Relaxed structures from a DFT study of Rh on Zr's site in HfZrO4 (Cmmm)

They can include metastable forms and reference structures, such as a clean host or a free molecule. Learned potentials proposed many of the starting structures, and made any amorphous part.

A periodic cell (Hf12O48RhZr11, charge -1), relaxed in DD-RSH-CAM with forces of up to 0.17 eV/Å left:
72
Lattice="6.855 -6.8707 0 -6.855 -6.8707 0 0 0 -9.7154" pbc="T T T"
Hf -3.426 -10.253 -9.698
Hf -6.809 -6.871 -9.707
O -4.75 -6.872 -9.7
O -2.101 -6.873 -9.701
Hf -0.044 -6.871 -9.706
Hf -3.426 -3.49 -9.699
O -0.016 -12.409 -8.1
Zr 0.001 -10.307 -8.099
O 3.429 -9.003 -8.1
O -3.426 -8.945 -8.1
O 0.02 -8.205 -8.1
Rh -3.426 -6.873 -8.1
Zr 3.43 -6.873 -8.099
O 0.018 -5.539 -8.101
O -3.425 -4.799 -8.101
O 3.43 -4.742 -8.1
Zr 0.002 -3.435 -8.099
O -0.016 -1.336 -8.1
Hf -3.426 -10.255 -6.5
O -1.324 -10.3 -6.478
O 1.327 -10.315 -6.478
Hf -6.809 -6.871 -6.492
O -4.75 -6.871 -6.499
O -2.101 -6.872 -6.499
Hf -0.042 -6.871 -6.49
O 2.094 -6.872 -6.484
O 4.764 -6.873 -6.484
Hf -3.426 -3.491 -6.499
O -1.324 -3.443 -6.479
O 1.327 -3.431 -6.478
O 0.008 -12.414 -4.863
Zr 0.001 -10.307 -4.863
O -3.427 -8.981 -4.852
O 3.429 -8.987 -4.871
O -0.005 -8.201 -4.862
Zr -3.425 -6.874 -4.91
Zr 3.43 -6.873 -4.872
O -0.007 -5.543 -4.862
O -3.426 -4.764 -4.853
O 3.43 -4.757 -4.872
Zr 0.002 -3.436 -4.863
O 0.009 -1.33 -4.863
O -1.326 -10.315 -3.242
O 1.33 -10.3 -3.242
Hf 3.43 -10.292 -3.243
Hf -6.832 -6.872 -3.242
O -4.758 -6.871 -3.241
O -2.094 -6.872 -3.242
Hf -0.019 -6.872 -3.241
O 2.099 -6.872 -3.242
O 4.759 -6.872 -3.242
Hf 3.429 -3.453 -3.242
O -1.326 -3.428 -3.242
O 1.329 -3.445 -3.242
O 0.009 -12.414 -1.621
Zr 0.002 -10.306 -1.622
O -3.426 -8.981 -1.631
O 3.427 -8.987 -1.613
O -0.005 -8.201 -1.622
Zr -3.427 -6.872 -1.577
Zr 3.429 -6.872 -1.613
O -0.006 -5.543 -1.621
O -3.425 -4.763 -1.631
O 3.429 -4.756 -1.613
Zr 0.002 -3.436 -1.621
O 0.01 -1.33 -1.621
O -1.323 -10.299 -0.006
O 1.326 -10.314 -0.006
O 2.095 -6.872 0.001
O 4.763 -6.873 0.001
O -1.324 -3.443 -0.006
O 1.327 -3.43 -0.006

A periodic cell (Hf12O48RhZr11, charge -2, net moment 1 μB), relaxed in DD-RSH-CAM with forces of up to 0.18 eV/Å left:
72
Lattice="6.855 -6.8707 0 -6.855 -6.8707 0 0 0 -9.7154" pbc="T T T"
Hf -3.421 -10.262 -9.698
O 1.33 -10.316 -9.714
Hf -6.796 -6.872 -9.702
O 4.771 -6.872 -9.714
Hf -3.421 -3.482 -9.698
O 1.329 -3.427 -9.714
O -0.019 -12.409 -8.088
Zr 0.002 -10.307 -8.101
O -3.426 -9.008 -8.1
O 3.429 -8.984 -8.1
O 0.022 -8.206 -8.111
Rh -3.426 -6.872 -8.1
Zr 3.429 -6.872 -8.1
O 0.023 -5.538 -8.112
O 3.429 -4.76 -8.1
O -3.426 -4.736 -8.1
Zr 0.001 -3.437 -8.1
O -0.019 -1.336 -8.088
Hf -3.43 -10.262 -6.503
O -1.325 -10.299 -6.485
O 1.321 -10.318 -6.472
O -2.083 -6.872 -6.458
Hf -0.056 -6.872 -6.498
O 2.087 -6.872 -6.485
O 4.732 -6.872 -6.479
Hf -3.431 -3.482 -6.503
O -1.326 -3.445 -6.485
O 1.321 -3.426 -6.472
Hf 0.001 -0.001 -6.466
O -4.895 -6.872 -6.246
Zr -0.013 -10.31 -4.862
O -3.407 -8.996 -4.854
O 3.427 -8.982 -4.861
O 0.006 -8.202 -4.867
Zr -3.439 -6.872 -4.91
Zr 3.416 -6.872 -4.867
O 0.006 -5.542 -4.867
O 3.427 -4.762 -4.861
O -3.407 -4.748 -4.854
Zr -0.014 -3.434 -4.862
O -0.077 -12.396 -4.835
O -0.077 -1.348 -4.835
O 1.329 -10.323 -3.255
O 1.329 -3.421 -3.256
O -1.326 -10.292 -3.228
Hf 3.429 -10.294 -3.241
Hf -6.83 -6.872 -3.24
O -4.778 -6.872 -3.242
O -2.075 -6.872 -3.242
Hf -0.023 -6.872 -3.243
O 2.106 -6.872 -3.248
O 4.752 -6.872 -3.236
O -1.326 -3.452 -3.228
Hf 3.429 -3.45 -3.241
O -0.003 -12.412 -1.617
Zr 0.017 -10.304 -1.621
O -3.445 -8.995 -1.63
O 3.431 -8.981 -1.622
O 0.08 -8.219 -1.649
Zr -3.413 -6.872 -1.575
Zr 3.442 -6.872 -1.617
O 0.08 -5.525 -1.649
O 3.431 -4.763 -1.622
O -3.445 -4.749 -1.63
Zr 0.016 -3.44 -1.621
O -0.002 -1.332 -1.617
O -1.956 -6.872 -0.239
O -1.318 -10.297 -0.012
O -4.769 -6.872 -0.026
Hf 0.001 -6.872 -0.018
O 2.125 -6.872 -0.005
O -1.318 -3.447 -0.011

A periodic cell (Hf12O48RhZr11, charge -3, net moment 2 μB), relaxed in DD-RSH-CAM with forces of up to 0.14 eV/Å left:
72
Lattice="6.855 -6.8707 0 -6.855 -6.8707 0 0 0 -9.7154" pbc="T T T"
Hf -3.426 -10.288 -9.695
Hf -3.425 -3.456 -9.696
O -0.028 -12.405 -8.1
Zr 0.002 -10.308 -8.099
O -3.426 -9.126 -8.099
O 3.429 -8.943 -8.1
O 0.031 -8.21 -8.099
Rh -3.426 -6.872 -8.099
Zr 3.429 -6.872 -8.099
O 0.031 -5.534 -8.099
O 3.429 -4.802 -8.1
O -3.426 -4.618 -8.099
Zr 0.002 -3.436 -8.1
O -0.028 -1.339 -8.1
Hf -3.426 -10.288 -6.503
O -1.318 -10.304 -6.476
O 1.321 -10.312 -6.476
Hf -6.848 -6.872 -6.479
Hf -0.004 -6.872 -6.477
O 2.12 -6.872 -6.471
O 4.739 -6.872 -6.471
Hf -3.426 -3.456 -6.503
O -1.318 -3.44 -6.476
O 1.321 -3.432 -6.476
O -4.906 -6.872 -6.243
O -1.946 -6.872 -6.245
Zr 0.001 -10.308 -4.858
O -3.425 -9.007 -4.86
Zr -3.426 -6.872 -4.93
Zr 3.429 -6.872 -4.853
O -3.425 -4.737 -4.86
Zr 0.001 -3.436 -4.858
O -0.076 -12.398 -4.842
O 3.43 -8.971 -4.842
O 0.078 -8.219 -4.842
O 0.078 -5.525 -4.842
O 3.43 -4.774 -4.842
O -0.076 -1.346 -4.842
O -1.328 -10.271 -3.242
O 1.331 -10.344 -3.243
Hf 3.429 -10.303 -3.243
Hf -6.822 -6.872 -3.241
O -4.779 -6.872 -3.242
O -2.073 -6.872 -3.241
Hf -0.03 -6.872 -3.244
O 2.103 -6.872 -3.242
O 4.755 -6.872 -3.242
O -1.328 -3.473 -3.241
O 1.331 -3.4 -3.242
Hf 3.429 -3.441 -3.243
O -0.075 -12.396 -1.642
Zr 0.002 -10.308 -1.627
O -3.426 -9.008 -1.624
O 3.428 -8.971 -1.642
O 0.079 -8.217 -1.642
Zr -3.427 -6.872 -1.554
Zr 3.43 -6.872 -1.632
O 0.079 -5.527 -1.643
O 3.429 -4.773 -1.642
O -3.426 -4.737 -1.624
Zr 0.003 -3.436 -1.627
O -0.075 -1.348 -1.642
O -4.905 -6.872 -0.239
O -1.946 -6.872 -0.241
O -1.317 -10.303 -0.008
O 1.321 -10.311 -0.007
Hf -6.848 -6.872 -0.006
Hf -0.004 -6.872 -0.005
O 2.12 -6.872 -0.013
O 4.738 -6.872 -0.013
O -1.318 -3.441 -0.008
O 1.321 -3.433 -0.008

A periodic cell (Hf12O48RhZr11, charge -4, net moment 1 μB), relaxed in DD-RSH-CAM with forces of up to 0.15 eV/Å left:
72
Lattice="6.855 -6.8707 0 -6.855 -6.8707 0 0 0 -9.7154" pbc="T T T"
O 1.334 -10.312 -9.698
Hf -3.416 -3.51 -9.669
O 1.338 -3.458 -9.705
O -3.229 -9.14 -8.282
O -0.056 -12.397 -8.113
Zr -0.027 -10.303 -8.102
O 3.435 -8.954 -8.085
O 0.012 -8.206 -8.11
Zr 3.439 -6.874 -8.085
O 0.015 -5.539 -8.098
O 3.423 -4.795 -8.071
O -3.392 -4.648 -8.09
Zr -0.022 -3.45 -8.097
O 0.002 -1.339 -8.096
Rh -4.089 -7.584 -7.388
O 1.304 -10.302 -6.475
O -1.329 -10.248 -6.478
Hf -3.455 -10.097 -6.516
Hf -0.043 -6.88 -6.476
O 2.115 -6.885 -6.473
O 4.764 -6.868 -6.473
Hf -6.818 -6.837 -6.471
Hf -3.451 -3.523 -6.493
O 1.318 -3.455 -6.488
O -1.313 -3.43 -6.472
O -1.97 -6.85 -6.263
O -4.973 -6.257 -6.108
Zr -0.03 -10.312 -4.858
Zr -3.454 -6.89 -4.912
Zr 3.431 -6.852 -4.872
O 3.43 -4.753 -4.877
Zr -0.003 -3.447 -4.863
O 0.029 -1.334 -4.877
O -0.204 -12.38 -4.794
O 3.425 -8.964 -4.846
O 0.06 -8.215 -4.837
O 0.074 -5.525 -4.841
O -3.299 -4.715 -4.806
O -3.365 -9.001 -4.73
O 1.347 -10.351 -3.27
O 2.105 -6.876 -3.25
Hf 3.445 -3.487 -3.25
O -1.306 -10.279 -3.208
Hf -6.828 -6.868 -3.243
O -4.792 -6.873 -3.229
O -2.069 -6.874 -3.237
Hf -0.044 -6.874 -3.241
O 4.755 -6.925 -3.239
Hf -3.404 -3.434 -3.242
O -1.299 -3.423 -3.229
O 1.339 -3.423 -3.248
O 3.448 -4.84 -1.668
O -0.048 -12.403 -1.649
Zr 0.054 -10.309 -1.629
O -3.438 -9.055 -1.619
O 3.425 -8.989 -1.616
O 0.112 -8.222 -1.642
Zr 3.419 -6.933 -1.628
O 0.099 -5.519 -1.649
O -3.43 -4.749 -1.624
Zr 0.039 -3.432 -1.623
O -0.063 -1.349 -1.634
Zr -3.425 -6.918 -1.524
O -1.93 -6.863 -0.28
O -4.89 -6.882 -0.211
O -1.285 -10.373 -0.05
Hf -6.826 -6.864 -0.013
Hf -0.018 -6.865 -0.009
O 2.123 -6.866 -0.003
O 4.746 -6.878 -0.011
Hf 3.459 -3.55 -0.02
O -1.304 -3.439 -0.015

A periodic cell (Hf12O48RhZr11, charge -5), relaxed in DD-RSH-CAM with forces of up to 0.15 eV/Å left:
72
Lattice="6.855 -6.8707 0 -6.855 -6.8707 0 0 0 -9.7154" pbc="T T T"
O 1.324 -10.321 -9.695
O 2.132 -6.875 -9.703
Hf -3.42 -3.506 -9.669
O 1.322 -3.457 -9.703
O -3.363 -9.083 -8.277
O -0.198 -1.378 -8.177
O -0.052 -12.409 -8.122
Zr -0.039 -10.323 -8.092
O 3.436 -8.955 -8.088
O 0.014 -8.213 -8.106
Zr 3.505 -6.865 -8.084
O 0.024 -5.546 -8.11
O 3.44 -4.775 -8.074
O -3.388 -4.647 -8.098
Zr -0.039 -3.434 -8.097
Rh -4.259 -7.574 -7.357
O 1.289 -10.285 -6.476
O -1.354 -10.23 -6.487
Hf -3.515 -10.047 -6.505
Hf -6.716 -6.918 -6.502
Hf 0.032 -6.876 -6.478
O 2.163 -6.87 -6.477
O 4.792 -6.887 -6.471
Hf -3.466 -3.542 -6.49
O 1.286 -3.528 -6.476
O -1.328 -3.448 -6.461
O -4.938 -6.141 -6.152
O -1.836 -6.743 -6.137
Zr -3.442 -6.896 -4.998
Zr -0.056 -10.331 -4.864
Zr 3.477 -6.843 -4.874
O 3.429 -4.75 -4.863
Zr -0.02 -3.474 -4.856
O 0.03 -1.356 -4.857
O -0.177 -12.391 -4.803
O 3.431 -8.963 -4.849
O 0.097 -8.236 -4.832
O 0.15 -5.526 -4.801
O -3.3 -4.699 -4.793
O -3.331 -9 -4.712
O 1.336 -10.351 -3.268
Hf -6.807 -6.867 -3.256
O -4.781 -6.871 -3.251
O 2.127 -6.892 -3.255
O -1.311 -10.294 -3.199
O -2.048 -6.892 -3.222
Hf -0.043 -6.892 -3.249
O 4.766 -6.912 -3.227
Hf 3.434 -3.488 -3.245
Hf -3.417 -3.426 -3.245
O -1.309 -3.442 -3.216
O 1.337 -3.413 -3.245
O -0.042 -12.403 -1.651
O 3.422 -4.826 -1.651
Zr 0.052 -10.315 -1.627
O -3.442 -9.047 -1.62
O 3.427 -8.984 -1.609
O 0.129 -8.235 -1.636
Zr -3.418 -6.914 -1.552
Zr 3.4 -6.923 -1.628
O 0.121 -5.532 -1.65
O -3.45 -4.746 -1.628
Zr 0.036 -3.444 -1.622
O -0.06 -1.359 -1.644
O -1.926 -6.867 -0.292
O -4.882 -6.891 -0.214
O -1.303 -10.345 -0.039
Hf -6.82 -6.88 -0.019
Hf -0.013 -6.869 -0.004
O 4.747 -6.84 -0.039
O -1.317 -3.488 -0.035
Hf 3.446 -3.523 -0.004

A periodic cell (Hf12O48RhZr11, charge +3, net moment 4 μB), relaxed in DD-RSH-CAM with forces of up to 0.33 eV/Å left:
72
Lattice="6.855 -6.8707 0 -6.855 -6.8707 0 0 0 -9.7154" pbc="T T T"
O -1.352 -10.297 -9.701
Hf 0.01 -6.856 -9.71
O 4.693 -6.873 -9.698
Hf 6.679 -6.859 -9.707
O 1.367 -3.402 -9.703
O -2.159 -6.828 -9.574
O -4.694 -6.827 -9.49
O -0.023 -12.415 -8.1
Zr 0.024 -10.292 -8.1
O 3.405 -9.009 -8.1
O -3.38 -8.804 -8.1
O 0.014 -8.183 -8.1
Zr 3.305 -6.907 -8.1
Rh -3.36 -6.789 -8.1
O 0.041 -5.533 -8.1
O -3.389 -4.824 -8.1
O 3.406 -4.753 -8.1
Zr 0.005 -3.433 -8.1
O 0.01 -1.301 -8.1
O -4.693 -6.827 -6.71
O -2.158 -6.829 -6.624
O -1.352 -10.297 -6.499
O 1.335 -10.313 -6.475
Hf 0.01 -6.856 -6.489
O 2.077 -6.874 -6.45
O 4.694 -6.873 -6.502
Hf 6.68 -6.859 -6.493
Hf -3.416 -3.456 -6.475
O -1.319 -3.413 -6.477
O 1.367 -3.402 -6.496
Hf 3.435 -3.577 -6.4
O 0.031 -12.423 -4.888
Zr 0 -10.292 -4.861
O -3.432 -8.967 -4.905
O 3.433 -9.018 -4.853
O -0.055 -8.178 -4.87
O -0.03 -5.538 -4.864
O -3.443 -4.827 -4.887
Zr 0.007 -3.418 -4.86
O 0.049 -1.295 -4.892
Zr -3.318 -6.891 -4.818
Zr 3.432 -6.939 -4.837
O 3.432 -4.789 -4.821
Hf -3.429 -10.265 -3.242
O -1.34 -10.304 -3.242
O 1.327 -10.3 -3.242
Hf -6.807 -6.862 -3.242
O -4.671 -6.889 -3.242
O -2.079 -6.882 -3.242
Hf 0.058 -6.859 -3.242
O 2.113 -6.905 -3.242
O 4.779 -6.903 -3.242
Hf -3.432 -3.481 -3.242
O -1.329 -3.429 -3.242
O 1.341 -3.423 -3.242
Zr -3.319 -6.891 -1.668
O 3.432 -4.789 -1.663
O 0.031 -12.423 -1.596
Zr 0 -10.293 -1.623
O -3.432 -8.967 -1.578
O 3.433 -9.018 -1.631
O -0.055 -8.178 -1.614
Zr 3.432 -6.939 -1.648
O -0.03 -5.538 -1.62
O -3.444 -4.827 -1.597
Zr 0.007 -3.418 -1.624
O 0.049 -1.295 -1.592
Hf 3.435 -3.577 -0.084
O 1.335 -10.313 -0.009
O 2.077 -6.874 -0.033
Hf -3.416 -3.456 -0.009
O -1.319 -3.413 -0.007

A periodic cell (Hf12O48RhZr11, charge +3, net moment 4 μB), relaxed in HSE06 with forces of up to 0.20 eV/Å left:
72
Lattice="6.855 -6.8707 0 -6.855 -6.8707 0 0 0 -9.7154" pbc="T T T"
O -1.359 -10.29 -9.699
Hf 0.037 -6.86 -9.704
O 4.737 -6.873 -9.712
Hf 6.753 -6.86 -9.704
O 1.364 -3.41 -9.703
O -4.679 -6.847 -9.484
O -2.16 -6.847 -9.533
O -0.009 -12.407 -8.1
Zr 0.019 -10.295 -8.1
O 3.415 -9.011 -8.099
O -3.428 -8.795 -8.1
O 0.018 -8.188 -8.1
Zr 3.368 -6.903 -8.099
Rh -3.428 -6.761 -8.1
O 0.033 -5.531 -8.1
O -3.428 -4.844 -8.099
O 3.415 -4.75 -8.1
Zr -0.002 -3.431 -8.099
O 0.007 -1.313 -8.1
O -4.679 -6.845 -6.713
O -2.16 -6.848 -6.667
O -1.36 -10.29 -6.501
O 1.339 -10.3 -6.475
Hf 0.036 -6.86 -6.496
O 2.096 -6.874 -6.463
O 4.738 -6.873 -6.488
Hf 6.755 -6.86 -6.496
Hf -3.425 -3.434 -6.459
O -1.335 -3.422 -6.479
O 1.363 -3.41 -6.496
Hf 3.43 -3.566 -6.405
O 0.049 -12.416 -4.882
Zr -0.002 -10.29 -4.864
O -3.429 -8.97 -4.898
O -0.066 -8.178 -4.876
O -0.045 -5.541 -4.874
O -3.433 -4.822 -4.889
Zr 0.003 -3.421 -4.863
O 0.062 -1.304 -4.884
O 3.434 -9.013 -4.848
Zr -3.378 -6.897 -4.842
Zr 3.442 -6.928 -4.835
O 3.433 -4.788 -4.827
Hf -3.43 -10.275 -3.242
O -1.342 -10.311 -3.242
O 1.331 -10.294 -3.242
Hf -6.823 -6.86 -3.242
O -4.702 -6.888 -3.243
O -2.113 -6.884 -3.244
Hf 0.032 -6.859 -3.242
O 2.096 -6.898 -3.242
O 4.783 -6.896 -3.242
Hf -3.431 -3.486 -3.242
O -1.334 -3.426 -3.242
O 1.34 -3.435 -3.242
O 3.434 -4.788 -1.656
O 0.049 -12.416 -1.601
Zr -0.003 -10.291 -1.62
O -3.43 -8.969 -1.585
O 3.436 -9.013 -1.635
O -0.067 -8.178 -1.608
Zr -3.377 -6.897 -1.647
Zr 3.44 -6.928 -1.649
O -0.046 -5.541 -1.61
O -3.436 -4.823 -1.593
Zr 0.003 -3.42 -1.621
O 0.063 -1.303 -1.6
Hf 3.43 -3.566 -0.079
O 1.339 -10.3 -0.009
O 2.096 -6.875 -0.02
Hf -3.425 -3.434 -0.024
O -1.335 -3.422 -0.005

A periodic cell (Hf12O48RhZr11, charge +2, net moment 3 μB), relaxed in HSE06 with forces of up to 0.19 eV/Å left:
72
Lattice="6.855 -6.8707 0 -6.855 -6.8707 0 0 0 -9.7154" pbc="T T T"
Hf 0.023 -6.872 -9.703
Hf 6.833 -6.872 -9.702
O -4.699 -6.872 -9.539
O -2.153 -6.872 -9.541
O -0.012 -12.417 -8.093
Zr 0.002 -10.307 -8.102
O 3.428 -9.003 -8.106
O -3.426 -8.875 -8.107
O 0.017 -8.197 -8.092
Rh -3.426 -6.872 -8.075
Zr 3.428 -6.872 -8.124
O 0.016 -5.547 -8.092
O -3.426 -4.869 -8.107
O 3.428 -4.741 -8.106
Zr 0.002 -3.437 -8.102
O -0.012 -1.327 -8.093
O -4.681 -6.872 -6.706
O -2.171 -6.872 -6.706
Hf -3.426 -10.304 -6.48
O -1.337 -10.312 -6.483
O 1.34 -10.303 -6.482
Hf 0.097 -6.872 -6.492
O 2.111 -6.872 -6.481
O 4.747 -6.872 -6.481
Hf 6.761 -6.872 -6.495
Hf -3.426 -3.44 -6.481
O -1.337 -3.433 -6.483
O 1.34 -3.441 -6.482
O 0.063 -12.429 -4.881
Zr 0.001 -10.308 -4.868
O 3.429 -8.989 -4.867
O -3.425 -8.932 -4.895
O -0.062 -8.186 -4.881
O -0.062 -5.558 -4.881
O -3.425 -4.812 -4.895
O 3.429 -4.755 -4.867
Zr 0.001 -3.437 -4.868
O 0.063 -1.315 -4.881
Zr 3.431 -6.872 -4.835
Zr -3.422 -6.872 -4.743
O -1.335 -10.32 -3.249
O 1.339 -10.295 -3.25
O -4.728 -6.872 -3.216
O -2.123 -6.872 -3.212
Hf 0.002 -6.872 -3.239
O 2.087 -6.872 -3.243
O 4.772 -6.872 -3.242
Hf -3.426 -3.433 -3.239
O -1.335 -3.424 -3.249
O 1.339 -3.449 -3.25
Hf 3.429 -3.44 -3.239
Hf 0.003 -0.001 -3.238
O 0.052 -12.426 -1.611
Zr 0.002 -10.308 -1.623
O 3.43 -8.99 -1.627
O -3.428 -8.948 -1.616
O -0.046 -8.189 -1.612
Zr 3.429 -6.872 -1.628
O -0.046 -5.555 -1.612
O -3.428 -4.796 -1.616
O 3.43 -4.754 -1.627
Zr 0.002 -3.437 -1.623
O 0.052 -1.318 -1.611
Zr -3.428 -6.872 -1.544
Hf -3.425 -10.289 -0.01
O -1.334 -10.309 -0.007
O 1.337 -10.306 -0.007
O 2.093 -6.872 -0.005
O 4.765 -6.872 -0.005
Hf -3.425 -3.455 -0.01
O -1.334 -3.436 -0.007
O 1.337 -3.438 -0.007

A periodic cell (Hf12O48RhZr11, charge +3, net moment 4 μB), relaxed in DD-RSH-CAM with forces of up to 0.14 eV/Å left:
72
Lattice="6.855 -6.8707 0 -6.855 -6.8707 0 0 0 -9.7154" pbc="T T T"
O -1.325 -10.323 -9.714
O 1.356 -10.336 -9.693
Hf 0.023 -6.898 -9.688
O 2.099 -6.877 -9.712
O 4.754 -6.877 -9.711
O -1.357 -3.466 -9.692
Hf -0.021 -0.027 -9.688
O -4.707 -6.927 -9.554
O -2.152 -6.927 -9.551
O 0.003 -12.445 -8.066
Zr -0.009 -10.324 -8.092
O 3.427 -8.998 -8.094
O -3.428 -8.923 -8.106
O 0.033 -8.215 -8.068
Rh -3.429 -6.956 -8.124
Zr 3.428 -6.839 -8.127
O -0.004 -5.574 -8.067
O -3.429 -4.946 -8.114
O 3.427 -4.739 -8.101
Zr 0.007 -3.454 -8.092
O -0.034 -1.345 -8.067
O -4.684 -6.924 -6.687
O -2.168 -6.924 -6.682
O -1.331 -10.321 -6.469
O 1.361 -10.339 -6.488
Hf 0.161 -6.894 -6.472
O 2.139 -6.876 -6.465
O 4.715 -6.875 -6.464
Hf 6.693 -6.894 -6.472
O -1.362 -3.468 -6.487
O 1.33 -3.452 -6.47
Hf 3.427 -3.438 -6.479
Hf 3.427 -10.167 -6.399
O 0.057 -12.452 -4.872
Zr 0.002 -10.331 -4.854
O -3.43 -8.899 -4.907
O -0.037 -8.204 -4.868
O -0.055 -5.581 -4.872
O -3.43 -4.803 -4.912
O 3.426 -4.732 -4.855
Zr -0.002 -3.461 -4.854
O 0.039 -1.333 -4.868
O 3.426 -8.962 -4.823
Zr 3.425 -6.811 -4.802
Zr -3.432 -6.856 -4.649
Hf -3.428 -10.27 -3.234
O -1.329 -10.322 -3.241
O 1.338 -10.324 -3.241
O -4.734 -6.863 -3.17
O -2.124 -6.863 -3.175
Hf 0.009 -6.892 -3.218
O 2.092 -6.846 -3.228
O 4.761 -6.846 -3.229
Hf -3.428 -3.477 -3.233
O -1.339 -3.454 -3.242
O 1.327 -3.451 -3.24
Hf -0.013 -0.021 -3.217
O 3.427 -8.961 -1.66
O 0.04 -12.448 -1.591
Zr 0 -10.332 -1.615
O -3.427 -8.944 -1.616
O -0.02 -8.21 -1.599
Zr 3.426 -6.81 -1.621
O -0.044 -5.577 -1.592
O -3.427 -4.763 -1.589
O 3.427 -4.732 -1.633
Zr -0.003 -3.461 -1.615
O 0.016 -1.34 -1.599
Zr -3.427 -6.858 -1.503
Hf 3.427 -10.178 -0.084
Hf -3.428 -10.277 -0.014
O 1.323 -3.452 0.001

A periodic cell (Hf12O48RhZr11, charge +2, net moment 3 μB), relaxed in DD-RSH-CAM with forces of up to 0.11 eV/Å left:
72
Lattice="6.855 -6.8707 0 -6.855 -6.8707 0 0 0 -9.7154" pbc="T T T"
Hf 0.07 -6.872 -9.703
Hf 6.791 -6.872 -9.701
O -4.671 -6.872 -9.501
O -2.181 -6.872 -9.497
O -0.024 -12.421 -8.099
Zr 0.002 -10.307 -8.1
O 3.429 -9.007 -8.1
O -3.426 -8.886 -8.1
O 0.027 -8.194 -8.1
Rh -3.426 -6.872 -8.1
Zr 3.429 -6.872 -8.1
O 0.028 -5.55 -8.1
O -3.426 -4.858 -8.1
O 3.429 -4.738 -8.1
Zr 0.002 -3.437 -8.1
O -0.024 -1.323 -8.099
O -4.671 -6.872 -6.702
O -2.181 -6.872 -6.699
Hf -3.426 -10.294 -6.478
O -1.33 -10.306 -6.479
O 1.333 -10.308 -6.479
Hf 0.068 -6.872 -6.498
O 2.106 -6.872 -6.481
O 4.751 -6.872 -6.481
Hf 6.787 -6.872 -6.496
Hf -3.426 -3.45 -6.478
O -1.33 -3.438 -6.479
O 1.333 -3.436 -6.479
O 0.053 -12.431 -4.877
Zr 0.001 -10.307 -4.865
O 3.428 -8.992 -4.866
O -3.425 -8.939 -4.875
O -0.051 -8.183 -4.877
O -0.051 -5.561 -4.877
O -3.425 -4.805 -4.875
O 3.428 -4.752 -4.866
Zr 0.001 -3.437 -4.865
O 0.053 -1.313 -4.877
Zr -3.421 -6.872 -4.833
Zr 3.427 -6.872 -4.848
O -1.331 -10.321 -3.242
O 1.335 -10.294 -3.242
O -4.721 -6.872 -3.242
O -2.131 -6.872 -3.241
Hf 0.002 -6.872 -3.241
O 2.094 -6.872 -3.242
O 4.765 -6.872 -3.242
Hf -3.426 -3.433 -3.242
O -1.331 -3.423 -3.242
O 1.335 -3.45 -3.242
Hf 3.429 -3.44 -3.242
Hf 0.001 -0.001 -3.243
O 0.054 -12.432 -1.607
Zr 0.002 -10.308 -1.619
O 3.43 -8.992 -1.618
O -3.427 -8.94 -1.609
O -0.05 -8.184 -1.607
Zr -3.431 -6.872 -1.648
Zr 3.431 -6.872 -1.636
O -0.05 -5.56 -1.607
O -3.427 -4.804 -1.609
O 3.43 -4.752 -1.618
Zr 0.002 -3.436 -1.62
O 0.054 -1.312 -1.607
Hf -3.425 -10.293 -0.006
O -1.329 -10.307 -0.005
O 1.333 -10.309 -0.005
O 2.106 -6.872 -0.003
O 4.753 -6.872 -0.003
Hf -3.425 -3.451 -0.006
O -1.329 -3.437 -0.005
O 1.333 -3.435 -0.005

A periodic cell (Hf12O48RhZr11, charge -2, atomic moments summing to 1 μB), relaxed in r2SCAN with forces of up to 0.19 eV/Å left:
72
Lattice="6.855 -6.8707 0 -6.855 -6.8707 0 0 0 -9.7154" pbc="T T T"
Hf -3.431 -10.258 -9.692
O -1.344 -10.295 -9.706
O -2.058 -6.87 -9.711
Hf -0.039 -6.869 -9.696
O 2.075 -6.869 -9.708
Hf -3.431 -3.481 -9.691
O -1.343 -3.443 -9.706
O -0.023 -12.41 -8.102
Zr 0.002 -10.304 -8.093
O -3.426 -8.994 -8.093
O 3.429 -8.991 -8.093
O 0.027 -8.199 -8.084
Rh -3.426 -6.87 -8.092
Zr 3.429 -6.869 -8.093
O 0.026 -5.539 -8.084
O -3.426 -4.745 -8.093
O 3.429 -4.748 -8.093
Zr 0.002 -3.434 -8.092
O -0.023 -1.329 -8.101
Hf -3.421 -10.258 -6.493
O -1.335 -10.291 -6.465
O 1.347 -10.314 -6.479
Hf -6.813 -6.869 -6.489
O -4.794 -6.869 -6.474
Hf 0.014 -6.869 -6.466
O 2.115 -6.87 -6.471
O 4.783 -6.87 -6.477
Hf -3.42 -3.481 -6.494
O -1.335 -3.447 -6.465
O 1.347 -3.425 -6.479
O -1.945 -6.869 -6.264
O 0 -12.414 -4.86
Zr 0.018 -10.3 -4.856
O 3.431 -8.985 -4.856
Zr -3.42 -6.87 -4.917
Zr 3.443 -6.869 -4.856
O 3.431 -4.754 -4.856
Zr 0.018 -3.439 -4.856
O 0 -1.324 -4.86
O -3.449 -8.992 -4.847
O 0.08 -8.208 -4.832
O 0.08 -5.53 -4.832
O -3.449 -4.747 -4.847
O -1.343 -10.287 -3.25
O -1.343 -3.451 -3.25
O 1.346 -10.322 -3.22
Hf 3.429 -10.291 -3.236
Hf -6.827 -6.87 -3.236
O -4.784 -6.869 -3.229
O -2.067 -6.869 -3.24
Hf -0.025 -6.869 -3.235
O 2.085 -6.87 -3.23
O 4.773 -6.87 -3.239
O 1.346 -3.416 -3.22
Hf 3.429 -3.448 -3.236
O -0.076 -12.401 -1.639
Zr -0.016 -10.309 -1.615
O -3.403 -8.993 -1.623
O 3.427 -8.985 -1.615
O 0.004 -8.195 -1.61
Zr -3.431 -6.87 -1.552
Zr 3.414 -6.869 -1.614
O 0.003 -5.544 -1.61
O 3.427 -4.753 -1.615
O -3.403 -4.746 -1.624
Zr -0.015 -3.43 -1.615
O -0.077 -1.338 -1.638
O -4.906 -6.87 -0.205
O 1.338 -10.318 -0.006
O 4.743 -6.869 0.001
Hf 6.844 -6.87 -0.003
O 1.338 -3.42 -0.006
